[GGA-PBEsol] tin selenide (SnSe) [I4/m, No. 87]: V/N = 32 Å³/atom [measured: SnSe (Fm-3m): volume = 27.27 Å³/atom (diffraction)]
[r²SCAN] Sc2ZnIn [Fm-3m, No. 225]: E_f = -0.5 eV per atom
[Stillinger-Weber (force field)] Cd2HgS2Te [Imm2, No. 44]: bulk modulus K = 54 GPa
[HSE] LiMnBr4 [I-4, No. 82] (remark: doubtful): hole effective mass m_h* harmonically averaged over directions = 2.184 m_0
[r²SCAN] RuGeSi [P-62m]: V/N = 15 Å³/atom
[rev-vdW-DF2] In5N2P2As [R3m, No. 160], +0.8% biaxial strain in the (0001) plane: density of states N(E) averaged over approximately E_F ± 0.2 eV = 0.089 states/eV per atom
[HSE] FeCuN [P4/nmm, No. 129], at 12 GPa: magnetization M = 1.4 μ_B/atom
[PET-OMAD-S (machine-learned potential)] BaMgAsBr [P4/nmm, No. 129], +1% biaxial strain in the (110) plane: V/N = 29 Å³/atom